DFT results

According to r2SCAN, Ga3ZrY (Cmmm, #65) has a cell volume per atom of 20 Å³ per atom.

According to r2SCAN, SnFeMn6N2 (P4/mmm, #123) has a cell volume per atom of 13 Å³ per atom.

According to r²SCAN+rVV10, SmNaTe2 (R-3m, #166) has a cell volume per atom of 32 Å³ per atom.

According to r²SCAN+U, Nb8Co7Sr16TlO48 (Fm-3m, #225) (spin polarisation off) has a cell volume per atom of 12 Å³ per atom.

According to r2SCAN, Sc3SiS2 (P-3m1, #164) has a cell volume per atom of 19 Å³ per atom.

According to r2SCAN, Sn2Ni4Ca (I4/mcm, #140) has a cell volume per atom of 16 Å³ per atom.

At the r²SCAN+rVV10 level, VNiTe2 (P-3m1, #164) shows a cell volume per atom of 21 Å³ per atom.

According to HSE06, La2ZnO4 (Cmce) has a cell volume per atom of 14 Å³ per atom.

According to r2SCAN, OsW2Ta3 (Cmmm, #65) has a cell volume per atom of 16 Å³ per atom.

At the r2SCAN level, lead(IV) sulfide (I4/mcm, #140) shows a cell volume per atom of 24 Å³ per atom.

According to r2SCAN, Ag2MgGeTe4 (I-42m) has a cell volume per atom of 32 Å³ per atom.

According to r2SCAN, aluminate sodalite Al6Sr4O12S has a cell volume per atom of 17 Å³ per atom.

According to HSE06, BiSc3(BO3)4 (R32) has a cell volume per atom of 11 Å³ per atom.

At the r²SCAN+rVV10 level, Ba4GeAs4 (P-43n, #218) shows a cell volume per atom of 33 Å³ per atom. In the lab, it shows a volume of 33.56 Å³/atom (diffraction).

At the r2SCAN level, Cu3Pt2Sm (P6/mmm, #191) shows a cell volume per atom of 16 Å³ per atom.

According to r²SCAN+rVV10, Lu2WO6 (P2/c) has a cell volume per atom of 12 Å³ per atom. Measurements on it find a volume of 11.96 Å³/atom (300 K, diffraction).

According to r2SCAN, Lu7Nb8WC16 (P-1) has a cell volume per atom of 12 Å³ per atom.

According to r²SCAN+rVV10, Y2OBr2 (C2/m, #12) has a cell volume per atom of 25 Å³ per atom.

At the r2SCAN level, ordered PdIn0.5Al0.5 (P4/mmm, #123) shows a cell volume per atom of 16 Å³ per atom.

At the r²SCAN+rVV10 level, Sb2TeSe2 (R3m, #160) shows a cell volume per atom of 29 Å³ per atom. In experiments on Sb2TeSe2 (R3m), the volume is 28.79 Å³/atom (diffraction).

At the r2SCAN level, Mn6UGe6 (P6/mmm, #191) shows a cell volume per atom of 15 Å³ per atom.

At the r2SCAN level, ordered Pd3Cd0.5Zn1.5 (P21/m, #11) shows a cell volume per atom of 15 Å³ per atom.

At the LDA level, Ti3SiN (Cmcm) shows a cell volume per atom of 12 Å³ per atom.

At the r2SCAN level, VCdAgO4 (Pnma, #62) shows a cell volume per atom of 13 Å³ per atom. Experimentally, VCdAgO4 (Pnma) has a volume of 13.29 Å³/atom (diffraction).

At the r2SCAN level, Cu3RbS2 (C2/m, #12) shows a cell volume per atom of 19 Å³ per atom.

At the r2SCAN level, OsTcV2 (Fm-3m, #225) shows a cell volume per atom of 14 Å³ per atom.

At the HSE06 level, Ca2Ga2GeO7 (P21) shows a cell volume per atom of 14 Å³ per atom.

According to r²SCAN+D4, příbramite (copper antimony diselenide) (Pnma, #62) has a cell volume per atom of 24 Å³ per atom.

According to r2SCAN, Pr9In3N2 (P-3m1) has a cell volume per atom of 28 Å³ per atom.

At the r2SCAN level, Nd3B2N4 (Immm, #71) shows a cell volume per atom of 13 Å³ per atom.

At the r²SCAN+rVV10 level, carbon dioxide (R-3c, #167) shows a cell volume per atom of 13 Å³ per atom. Experimentally, CO2 (Pa-3) has a volume of 14.82 Å³/atom (150 K, diffraction).

At the r²SCAN+rVV10 level, Y8C3O2 (C2/m, #12) shows a cell volume per atom of 20 Å³ per atom.